[DFT (LDA)] N in Immm: calculated minimum vertical band gap = 7.147 eV [experiment: N2 (Pa-3): optical gap 8.5 eV (film, 6 K, VUV absorption)]
[HISS] C7H4Cl2O in P21, +3% biaxial strain in the (001) plane: calculated minimum vertical band gap = 4.325 eV
[DFT-HSE06] LaGeNbO6 in P-31c: calculated minimum vertical band gap = 4.771 eV, GH = 60.12 GPa, isotropic Young's modulus in the Voigt–Reuss–Hill (VRH) scheme = 159.7 GPa, C11 = 287.9 GPa, C12 = 141.2 GPa, C13 = 99.24 GPa
[AM05] ordered Cd0.75Hg0.25S in R3m, biaxial ε∥ = +2%, (11-20) plane: calculated minimum vertical band gap = 0.583 eV
[DD-r²SCANH] Cs2CeBr6 in P-3m1, constrained to the Cs2CeCl6 lattice: calculated minimum vertical band gap = 3.613 eV
[PBEsol+D3(BJ)] CaZnOS in P63mc: calculated minimum vertical band gap = 3.087 eV [experiment: optical gap 4.5 eV (the peak of the host exciton's band, not its onset, at 10 K, by luminescence excitation spectroscopy, on a powder)]
[DFT-HSE06] MgZn4S3Se2 in R3m: calculated minimum vertical band gap = 2.552 eV, direction-averaged hole mass mh (harmonic mean) = 0.429 m0
[AM05] tetragonal perovskite BaTiO3: calculated minimum vertical band gap = 2.232 eV [experiment: smallest direct gap 3.05 eV (tetragonal, single crystal, 298 K, from k^2 extrapolation, optical absorption edge)]